ZnSe in P63mc, on the lattice of ZnS / PBE / mean nearest-neighbour distance: 2.359 Å / ⟨d_NN⟩ (Se site, 4-fold coordination): 2.360 Å
AuAg7InSn in Pm / LAK / volume per atom: 21.0 Å³ per atom
wurtzite SiGe in P63mc, +3% biaxial strain in the (0001) plane / PET-OMat-S (machine-learned potential) / volume per atom: 23.1 Å³ per atom
Cd3Y2In3 in P-6m2, No. 187 / LDA (remark: doubtful: it includes the strain energy of another functional's geometry) / ΔE_f: -0.12 eV atom⁻¹
Sr2Rh3Ni6 in R-3c, No. 167 / PBE / unit-cell edge length a: 7.944 Å / length of lattice vector c: 19.99 Å
RuNbO4 in Cmmm, No. 65 / PBEsol / maximum first-shell bond length around niobium: 2.014 Å
A15 V3Sb in Pm-3n / SevenNet-l3i5 (machine-learned potential) / volume per atom: 15.0 Å³ per atom; vs expt.: volume = 15.07 Å³/atom (diffraction)
CO2 in P6222, No. 180 / r2SCAN / computed minimum direct band gap: 7.174 eV
B4 MgO / PBE0 / computed band gap E_g: 5.82 eV; vs expt.: MgO (magnesia, Fm-3m): band gap = 7.8 eV
HgSiSe3 in Cm, No. 8, at 1.5 GPa / rVV10 / ρ_calc: 6.152 g/cm³ / mean nearest-neighbour distance: 2.428 Å / average distance from the Hg site to its first coordination shell: 2.903 Å
HfSiO4 in I-4m2, No. 119 / PBEsol (remark: without LO-TO splitting) / highest-frequency Γ mode without LO–TO splitting: 803 1/cm; vs expt.: HfSiO4 (I41/amd): highest zone-centre phonon = 1022 cm⁻¹ (powder, Raman spectroscopy)
B13Si2 in R-3m, No. 166 / PET-OMAD-S (machine-learned potential) (remark: without LO-TO splitting) / highest-frequency Γ mode without LO–TO splitting: 1009 1/cm